Calculated properties

At the r2SCAN+D3(BJ) level, dihydrogen sulfide (H₂S) (P4₂nm) (remark: doubtful) shows a unit-cell edge length a of 4.600 angstrom and a c lattice constant of 4.039 angstrom. When unstrained SiO2 (phase not stated) is measured, the density is 2.65 g/cm³ (crystalline). According to GGA-PBE, silicon(IV) oxide (SiO₂) (Pna2₁) ((001) in-plane biaxial strain of +1.5%) has a unit-cell edge length a of 5.210 angstrom, a unit-cell parameter b of 7.216 angstrom, a c lattice constant of 5.076 angstrom, a mass density of 2.091 g/cm3, an avg. NN distance rNN of 1.626 angstrom and a d_min(Si–first shell) of 1.626 angstrom. According to GGA-PBE, Al₂CoNi (P4/mmm) ((110) in-plane biaxial strain of -1.2%) has a unit-cell edge length a of 4.074 angstrom, a c lattice constant of 2.853 angstrom, a mass density of 6.021 g/cm3, an avg. NN distance rNN of 2.487 angstrom, a d_min(Co–first shell) of 2.487 angstrom and a distance from cobalt to the furthest atom in its first coordination sphere of 2.487 angstrom. When Ho2MnNiO6 (P21/c) is measured, a = 5.218, b = 5.543 Å (powder X-ray diffraction, on the paper's own axes). At the PBE+U level, Ho₂MnNiO₆ (P2₁/c) shows a unit-cell edge length a of 5.247 angstrom, a unit-cell parameter b of 5.580 angstrom, a c lattice constant of 9.159 angstrom and a cell angle beta (conventional cell) of 124.5 deg.